Within HISS+SOC, the (010) surface of Au2ZnAl2 in Pmmn (4.3 Å film) is found to have a computed energy band gap of 0.00 eV.
The (100) surface of BaAg2SiSe2Te2 in C2 (14.7 Å film) was studied in HISS (remark: doubtful: the cells may differ in a second way, such as a distortion that only some of them made, so their differences needn't come from the stated change), where its computed energy band gap equals 2.18 eV.
A slab cut parallel to the (11-20) plane of AlAuTi (≈11-Å-thick layer) was studied in HSE06, where its computed energy band gap equals 0.00 eV.
A nanosheet of AlCdCl4 in #2 (number of layers: 1) was studied in r²SCAN+D3(BJ), where its computed energy band gap equals 3.50 eV.
A slab cut parallel to the (10-10) plane of dihafnium silicide (≈12-Å-thick layer) was studied in PBEsol, where its computed energy band gap equals 0.00 eV.
Nb2Al3 in C2/m was studied in HSE06, where its computed energy band gap equals 0.00 eV.
Within HISS, the (11-20) surface plane of strontium titanate in #148 (8.0 Å thick film) is found to have a computed energy band gap of 5.97 eV. In experiments on bulk SrTiO3 (perovskite, Pm-3m), the band gap is 3.3 eV.
The (11-20) surface of La4Te3S in R-3m (4.4 Å film) was studied in r2SCAN, where its computed energy band gap equals 0.00 eV.
The (1 1 0) surface plane of Pd3FeTi4 in #123 (6.0 Å thick film) was studied in HSE12s, where its computed energy band gap equals 0.00 eV.
Within PBEsol, the (11-20) surface of Hf2CSb in R-3m (10.1 Å film) is found to have a computed energy band gap of 0.00 eV.
The (10-10) surface plane of Al3AsSb2 in #186 (11.0 Å thick film) was studied in HSE06, where its computed energy band gap equals 1.34 eV.
mercury sulfide in #5 was studied in DD-r²SCANH, where its computed energy band gap equals 2.18 eV. When HgS (P3121) is measured, the band gap is 2.1 eV (red form).
Within DD-RSH-CAM, ordered TiRhAs0.75P0.25 in #215 is found to have a computed energy band gap of 1.56 eV.
Within PBEsol, the (010) surface of FeIr5 in Cm (5.4 Å film) is found to have a computed energy band gap of 0.00 eV.
Within r2SCAN, a (10-10) film of MgPd3Cu2 (about 7 Å thick ({211} on the underlying cubic axes), with Ni for the outermost Cu) (remark: doubtful: the cell isn't fully relaxed) is found to have a computed energy band gap of 0.00 eV.
Within HSEsol, the (1 0 0) surface plane of Ni4MnGe in #12 (11.2 Å thick film) is found to have a computed energy band gap of 0.00 eV.